Computed values

Crystal  Symmetry  System  observed  Method  Remark  Result
WMoSe6  P4/mmm  -  -  PET-OMAD-S (machine-learned potential)  -  bulk modulus 81 GPa
La2 O1 Se2  -  2D sheet  -  PBE  -  average two-dimensional elastic modulus E2D 152.7 N/m
monoclinic Bi3 Sb1 Te6  Pm  biaxially strained by -1.5% in the (001) plane  -  SevenNet-0+D3(BJ) (machine-learned potential)  -  mean atomic volume 33 Å³ per atom
monoclinic ordered Ta0.25Nb0.75C  C2/m  -  -  MACE-MPA-0 (machine-learned potential)  -  mean atomic volume 11 Å³ per atom
TiNiAl2  Pmn21  -  -  PET-OMat-S (machine-learned potential)  -  bulk modulus 124 GPa
trigonal Ga2 Lu1 O6 Sc1  P-3m1  -  -  PBE  doubtful: it includes the strain energy of another functional's geometry  heat of formation -2.8 eV atom⁻¹
tetragonal Nb1 O6 Sr2 Ti1  I4/m  uniaxial [100] strain of -2%  -  PW91  -  mean density of states in a window of roughly ±0.2 eV centred on EF 0.215 states/eV per atom
trigonal ordered Mo0.5W0.5N  P-3m1  uniaxial [0001] strain of -2.4%  -  PBE  -  mean density of states in a window of roughly ±0.2 eV centred on EF 0.429 states/eV per atom; avg. Fermi velocity vF 7.289 10⁵ m/s; strain-induced change in total energy 11.59 meV/atom; stress along the uniaxial loading direction (positive for tension) -15.47 GPa
tetragonal ordered Sn0.625Ge0.375O  P4mm  P4mm chemical order, 33% hetero-pairs  -  SevenNet-l3i5 (machine-learned potential)  doubtful: it includes the strain energy of another functional's geometry  heat of formation -1.2 eV atom⁻¹
trigonal Al2 B4 N5 P1  P3m1  1.5 GPa  -  PBEsol+D3  -  calculated minimum direct energy gap 0.512 eV
rhombohedral Al2 O6 Sr1 Zr1  R32  8 GPa  -  PBEsol  -  cell length a 5.210 angstrom; c-axis lattice parameter 12.55 angstrom; D_calc 5.550 g/cm^3; average nearest-neighbor distance 1.936 angstrom; shortest bond length from Al to its first coordination sphere 1.838 angstrom; first-shell Al bond distance (max.) 1.928 angstrom
CdZn2Sc2O6  R3m  -  -  PBE  -  mean atomic volume 13 Å³ per atom
trigonal As2 O6 Sr1  P-31m  -  -  PBEsol  -  calculated minimum direct energy gap 3.791 eV
ε-tantalum(III) nitride  P-62m  -  volume = 11.34 Å³/atom (diffraction)  optB86b-vdW  -  mean atomic volume 11 Å³ per atom
RbGeBr2I  P4/mmm  -  -  HSE06  -  calculated minimum direct energy gap 0.783 eV
rhombohedral C1 Si1 Ti2  R-3m  2 GPa  -  PBEsol  -  calculated E_gap 0.0 eV
GeSi2O6  C222  +1.6% biaxial strain in the (001) plane  -  PBEsol  -  first-shell Ge bond distance (max.) 1.734 angstrom; (001) out-of-plane strain -2.026 %
orthorhombic zinc thioindate  Ama2  -  ZnIn2S4 (P63mc): band gap = 2.46 eV (powder, diffuse reflectance)  HSE06@PBE  -  calculated E_gap 2.4 eV
Hf2Zr3VN6  C2  -  -  PBE  doubtful: it includes the strain energy of another functional's geometry  heat of formation -1.8 eV atom⁻¹
K2AgCoF6  Fm-3m  -  -  PBE  -  DOS spin polarization near EF -69.91 %; largest atomic spin magnetic moment 2.547 Bohr magnetons
tetragonal Al1 Bi2 O6 Ti1  P4/mmm  9 GPa  -  PBE  -  DOS at EF 0.297 states/eV per atom
monoclinic ordered BiSbS1.5Te1.5  Cm  uniaxial [010] strain of +1.5%  -  PBE+D3(BJ)  -  strain-induced change in total energy 1.172 meV/atom; stress along the uniaxial loading direction (positive for tension) 0.880 GPa
cubic Fe6 P17 Tm6  I-43m  -  -  PBE  -  heat of formation -0.6 eV atom⁻¹
cubic K1 Sn2  Fd-3m  -  -  PBE+D3(BJ)  doubtful  mean density of states in a window of roughly ±0.2 eV centred on EF 0.916 states/eV per atom
orthorhombic Ge1 Si1 Ti1  F222  uniaxial [001] strain of -3%  -  PBEsol  -  mean density of states in a window of roughly ±0.2 eV centred on EF 0.336 states/eV per atom
SbNbS4  P3m1  -  -  SCAN  doubtful: it includes the strain energy of another functional's geometry  heat of formation -0.6 eV atom⁻¹
Ga2BAs3  Imm2  -3% biaxial strain in the (010) plane, other dimensions held  -  LDA  -  strain-induced change in total energy 25.02 meV/atom; average of the two in-plane principal stresses (tension taken as positive) -7.556 GPa
orthorhombic Co1 Ge1 Pt5 Si2  Amm2  -  -  PET-OMat-S (machine-learned potential)  without LO-TO splitting  highest-frequency Γ mode without LO–TO splitting 409 cm^-1
tetragonal Al2 Ni2 O6 Sr1  I4/mcm  -  -  r2SCAN  -  magnetic moment 0.0 Bohr magnetons per atom
tetragonal O2 Sn1 Zn1  P4mm  -  -  PBE+D3(BJ)  doubtful  hole effective mass mh* harmonically averaged over directions 1.165 m0
Ga2AlP3  P3m1  -  -  GW (G0W0 from PBE)  -  calculated E_gap 2.2 eV
MnFe2Pd4Ni5  Pmm2  -  -  vdW-DF-C09  -  mean density of states in a window of roughly ±0.4 eV centred on EF 0.858 states/eV per atom; DOS spin polarization near EF -39.93 %; largest atomic spin magnetic moment 3.430 Bohr magnetons